As measured, SiO2 (P42/mnm) has an optical gap of 8.75 eV (single crystal, 290 K, optical absorption threshold). When orthorhombic tridymite (SiO2) [C2221] is calculated with revPBE, the calculated minimum direct band gap is 5.646 eV.
We ran LDA on ordered Sn0.25Si0.75O2 [Cmmm] (+3.38% shear strain between [010] and [001]) and found that its calculated minimum direct band gap is 3.428 eV.
We ran PBEsol on ScTaO4 [P-4m2] (at 2.5 GPa) and found that its calculated minimum direct band gap is 3.092 eV.
We ran HSE06@PBE on ordered Ge1.5Si1.5N4 [R3] and found that its calculated minimum direct band gap is 4.822 eV.